Compound & Space group & Case & Method & Remark & Result & measured \\
\hline
AlScHgSe$_{2}$Te$_{2}$ & C2, no. 5 & - & GW (G₀W₀@HSE06) & - & theoretical minimum direct band gap 2.399 eV & - \\
SeO$_{2}$ & Pmc2$_{1}$, no. 26 & +2% (010) biaxial strain, out-of-plane dimension fixed & GAM & - & theoretical minimum direct band gap 3.897 eV & - \\
γ-TeO$_{2}$ & - & +2.25% [010]/[100] shear strain & HSE06 hybrid DFT & - & theoretical minimum direct band gap 4.572 eV; direction-averaged hole mass m$_{h}$ (harmonic mean) 3.118 m_0; energy difference ΔE with respect to the unstrained lattice 0.642 meV atom⁻¹; τ 0.543 GPa & unstrained TeO2 (alpha-TeO2 (paratellurite), P41212): smallest direct gap 3.79 eV (powder, diffuse reflectance spectroscopy) \\
scheelite-type HfGeO$_{4}$ & - & - & vdW-DF-C09 & - & theoretical minimum direct band gap 4.303 eV & - \\
CdLiCl$_{3}$ & C2/m, no. 12 & - & ωB97X & - & theoretical minimum direct band gap 9.645 eV & - \\
AlBrI2 & P-1 & at 2 GPa & HSE06+D3 & - & theoretical minimum direct band gap 3.886 eV & - \\
YSc2GaN4 & Cm & - & DD-r2SCANH & - & theoretical minimum direct band gap 2.449 eV & - \\
BeHg$_{3}$CdSe$_{5}$ & Imm2, no. 44 & - & HSE06 hybrid DFT & - & theoretical minimum direct band gap 0.682 eV & - \\
ZrMgS$_{2}$ & P6$_{3}$/mmc, no. 194 & - & GW (G₀W₀@r2SCAN) & - & theoretical minimum direct band gap 1.507 eV & - \\
Ga2BN3 & Imm2 & at 5 GPa & HSE06 hybrid DFT & - & theoretical minimum direct band gap 4.250 eV; direction-averaged hole mass m$_{h}$ (harmonic mean) 0.499 m_0 & - \\
Cd$_{3}$BeTe$_{4}$ & I-42m, no. 121 & - & mBJ & - & theoretical minimum direct band gap 2.104 eV & - \\
BaAg2GeS3Se & P21 & - & r2SCAN meta-GGA & - & theoretical minimum direct band gap 0.962 eV & - \\
ordered W$_{0.75}$Mo$_{0.25}$O$_{3}$ & Pmm2, no. 25 & at a pressure of 8 GPa & HSE06@PBE & - & theoretical minimum direct band gap 2.030 eV & - \\
monoclinic Na2ScSbSe2S2 & P2/m, No. 10 & - & CAM-B3LYP & - & theoretical minimum direct band gap 4.543 eV & - \\
Ga$_{2}$PdF$_{8}$ & C2/m, no. 12 & at a pressure of 4 GPa & SCAN0 & - & theoretical minimum direct band gap 3.997 eV & - \\
ordered SnS$_{1.5}$Se$_{0.5}$ & C2/m, no. 12 & - & r2SCAN+rVV10 & - & theoretical minimum direct band gap 1.098 eV & - \\
HgMg2S3 & P3m1 & - & GGA-PBEsol & - & theoretical minimum direct band gap 1.014 eV & - \\
C$_{7}$H$_{4}$Br$_{2}$O & P2$_{1}$, no. 4 & - & HSE06+D3 & - & theoretical minimum direct band gap 3.682 eV & - \\
alpha-UNa$_{2}$O$_{4}$ & - & +3% [010]/[100] shear strain & HSE06 hybrid DFT & - & theoretical minimum direct band gap 3.889 eV; direction-averaged hole mass m$_{h}$ (harmonic mean) 3.209 m_0 & - \\
CoCaF$_{5}$ & C2/m, no. 12 & -3% (001) biaxial strain & PBEsol0 & - & theoretical minimum direct band gap 5.091 eV; largest local magnetic moment (spin contribution) 3.287 Bohr magnetons & - \\
PtNa$_{2}$C$_{6}$N$_{6}$ & P-31m, no. 162 & - & GW (G₀W₀@HSE06) & - & theoretical minimum direct band gap 9.562 eV & - \\
stannite HgCu$_{2}$GeS$_{4}$ & I-42m, no. 121 & under uniaxial strain of -2% in the [100] direction & HSE06 hybrid DFT & - & theoretical minimum direct band gap 1.197 eV; energy difference ΔE with respect to the unstrained lattice 1.287 meV atom⁻¹; uniaxial stress (tension positive) -1.001 GPa & unstrained HgCu2GeS4 (high-temperature orthorhombic, Pmn21): band gap 1.6 eV \\
C17H10FN3O2 & P-1 & at 4.5 GPa & DD-r2SCANH & - & theoretical minimum direct band gap 3.790 eV & - \\
Zn$_{4}$Si$_{3}$GeO$_{12}$ & P-1, no. 2 & at a pressure of 5 GPa & DSH & - & theoretical minimum direct band gap 6.751 eV & - \\
ZnHg$_{2}$Cd$_{2}$Se$_{5}$ & I-4m2, no. 119 & - & r2SCAN meta-GGA & - & theoretical minimum direct band gap 0.281 eV & - \\
Mg$_{4}$Cd$_{2}$S$_{3}$Se$_{3}$ & P3m1, no. 156 & - & HSE12s & - & theoretical minimum direct band gap 2.571 eV & - \\
C$_{4}$H$_{12}$Si & Pnma, no. 62 & at a pressure of 8 GPa & HSE06+D3 & - & theoretical minimum direct band gap 7.893 eV & - \\
Cd5SSeTe3 & R3m & +4.5% biaxial strain in the (0001) plane, other dimensions held & HSE06 hybrid DFT & - & theoretical minimum direct band gap 0.977 eV; energy difference ΔE with respect to the unstrained lattice 34.80 meV atom⁻¹; mean biaxial stress (tension positive) 3.723 GPa & - \\
C$_{2}$N$_{2}$S$_{2}$Se & Pnma, no. 62 & at a pressure of 1 GPa & DFT-LDA & - & theoretical minimum direct band gap 2.056 eV & - \\
In2Ga3P4Sb & R3m & - & HSE06 hybrid DFT & - & theoretical minimum direct band gap 0.337 eV & - \\
Ca$_{2}$TeSe$_{2}$ & I4/mmm, no. 139 & constrained to the Ba$_{2}$TeSe$_{2}$ lattice & WC & - & theoretical minimum direct band gap 0.763 eV & - \\
Ga$_{5}$InP$_{2}$Sb$_{4}$ & P3m1, no. 156 & +1.5% (0001) biaxial strain & r2SCAN50 & doubtful & theoretical minimum direct band gap 0.728 eV & - \\